[r2SCAN] hexagonal Ge2Mn6ScSn4 in P6/mmm, #191: net magnetization = 0.00 μB/atom
[r2SCAN+rVV10] tetragonal Ga3Ru4Ta in I4/mmm, #139: density ρ = 11.89 g/cc, ΔE vs. competing phases = -9 meV per atom, cohesive energy per atom = 6.05 eV/atom, total DOS at the Fermi energy = 0.46 per eV per atom
[r2SCANh] tetragonal Cu2S4SnZn in I-42m, #121: calculated bandgap = 1.06 eV
[DD-RSH-CAM, as a correction to r2SCAN] NaAlTe2 in I4/mcm, (110) surface (remark: edges about 1.7 eV deeper on a face of like energy): DD-RSH-CAM electron affinity = 2.16 eV, DD-RSH-CAM ionization potential of the most stable surface = 4.55 eV
[revTPSS] monoclinic ordered Zr0.5Ti2.5N2 in C2/m, #12: density ρ = 5.41 g/cc, total DOS at the Fermi energy = 0.50 per eV per atom
[r2SCAN] triclinic HfO28Si8Y7 in P1, #1 (remark: the magnetic order is undecided): net magnetization = 0.02 μB/atom
[r2SCAN+U] K2Fe2O(BO3)2 in P321, neutral O vacancy, O-rich: ΔEf = 3.15 eV
[r2SCAN] orthorhombic Cu2NaNbS4 in Ama2, #40: density ρ = 3.22 g/cc, ΔE vs. competing phases = 24 meV per atom, cohesive energy per atom = 4.28 eV/atom
[the study of doping limits (r2SCAN, against HSE06's band edges)] tetragonal Bi2O2Sr5 in P4/mmm, #123: n-type doping limit below the conduction band minimum = -0.76 eV, E_pin(p-type) − E_VBM = 0.47 eV
[r2SCAN] rhombohedral MgO3Zr in R-3, #148: V/N = 11.6 Å³/atom
[r2SCAN] tetragonal Co4ScZn8 in I4/mmm, #139, (100) surface plane: ΔE_F* (r2SCAN) = -1.883 eV
[r2SCAN] monoclinic NbO36Zn35 in Cm, #8, (001) surface plane: E_surf = 1.02 J m⁻²
[HSE06] Ba2CdO3 in Immm: calculated minimum direct energy gap = 1.82 eV, calculated SOC-corrected band gap = 1.81 eV
[r2SCAN+rVV10] HgS in P63mc: V/N = 25.6 Å³/atom [lab value: HgS (F-43m): volume 25.05 Å³/atom (diffraction)]
[r2SCAN] tetragonal AgHf in P4/nmm, #129: bulk modulus B0 = 127 GPa
[r2SCAN] YPd2Si in Pnma, (111) surface: E_surf = 1.50 J m⁻²
[r2SCAN+rVV10] Bi2Br9Cs3 perovskite: E_f = -1.42 eV/atom
[r2SCAN] rhombohedral Al7Hf6 in R-3m, #166: net magnetization = 0.00 μB/atom
[r2SCAN] hexagonal Al3IrNb2 in P63/mmc, #194, (21-30) surface plane: E_surf = 2.13 J m⁻²
[r2SCAN] orthorhombic CScTa in Pmmn, #59: density ρ = 8.53 g/cc, ΔE vs. competing phases = 6 meV per atom, cohesive energy per atom = 7.17 eV/atom, total DOS at the Fermi energy = 0.30 per eV per atom
[r2SCAN+rVV10] monoclinic CaK2O4Pb in P2/c, #13: density ρ = 5.21 g/cc, ΔE vs. competing phases = -17 meV per atom, cohesive energy per atom = 4.25 eV/atom
[r2SCAN, against HSE06's band edges] tetragonal Ga2SeSi in I-42d, #122, Cu interstitial: donor CTL below the CB minimum = 0.05 eV, depth of the defect's deepest level from the nearer band edge = 0.05 eV
[TDDFT on the F centre (PBE0, in an embedded cluster)] CaS in F-43m: TDDFT mean energy of the F-centre absorption band = 2.40 eV, lowest F-center absorption energy (TDDFT) = 2.40 eV, TD-DFT splitting of the F-centre absorption band = 0.00 eV
[PBEsol] tetragonal Bi2OsTi4 in I4/mcm, #140: density ρ = 9.62 g/cc, ΔE vs. competing phases = 41 meV per atom, total DOS at the Fermi energy = 0.64 per eV per atom